| crystal | symmetry | method | volume [Å³/atom] | measured |
|---|---|---|---|---|
| Ba7At2Cl12 | P-6 | r2SCAN+rVV10 | 31 | - |
| MnNi3 | Pmmn, no. 59 | r2SCAN meta-GGA | 11 | MnNi3 (Pm-3m): volume 11.60 Å³/atom (diffraction) |
| TlSrPuCl6 | P-31c, no. 163 | r2SCAN+U | 35 | - |
| Ca2YMgO | P4/mmm | r2SCAN meta-GGA | 24 | - |